Calculated properties

With r2SCAN, we obtain for W4Y5LaSb2O24(1 1 0) (space group P2, #3) an E_surf of 0.91 J m-2.

With HSE06, we obtain for Cd21Se22S (space group P-1, #2) a ρ_calc of 6.62 g/cm3 and an energy above the convex hull of competing phases of 181 meV per atom.

With r2SCAN, we obtain for CdBe4Po4Te (space group I-4, #82) an atomic volume of 26.9 Å³/atom.

Calculations on MnB2(1 0 0) (space group Pnma, #62) with r2SCAN yield an E_surf of 2.53 J m-2.

With r2SCAN, we obtain for LuOF (space group R-3m, #166) an enthalpy of formation of -4.12 eV/atom.

Calculations on CsNb16V9Cr12Si6Bi2 (space group P-6m2) with r2SCAN yield an atomic volume of 16.3 Å³/atom.

With the study of a defect (r2SCAN, along one configuration coordinate), we obtain for As replacing Se in K2Se (space group Pnma, #62) a RT width of the acceptor PL band of 0.40 eV and a total Huang-Rhys (HR) factor of the defect centre of 33.4.

With r2SCAN, we obtain for AlAg3F6 (space group C2/m, #12) an atomic volume of 12.9 Å³/atom.

With HSE06, we obtain for ScTlS2 (space group R-3m, #166) a calculated smallest direct band-gap energy E_g,dir of 2.61 eV and a calculated SOC-corrected band gap of 1.19 eV. Experimentally, ScTlS2 (P63/mmc) has a band gap of 1.51 eV (optical).

With r2SCAN, we obtain for MoNa2O4(0 1 0) (space group Pnma, #62) an E_surf of 0.31 J m-2.

With r2SCAN, we obtain for Sc2BiSb (space group R-3m) a shear modulus μ of 38 GPa and a modulus of elasticity of 96 GPa.

With r2SCAN+rVV10, we obtain for Pt2Sr3 (space group R-3, #148) a bulk elastic modulus of 41 GPa.